| Compound | Symmetry | Case | Functional | Result | experiment |
|---|---|---|---|---|---|
| NiC2N2S2 | C2/m | - | HSE06 | largest local magnetic moment (spin contribution) 1.568 μB | ordered moment 1.75 μB (for Ni, 1.5 K, neutron powder diffraction) |
| SnS (stannous sulfide) | I4/m, #87 | (110) surface, 11.8-Å-thick slab | HSE06 | calculated smallest direct gap 2.143 eV | bulk SnS (alpha-SnS, orthorhombic Pnma): smallest direct gap 1.39 eV (single crystal, 27 K, spectroscopic ellipsometry) |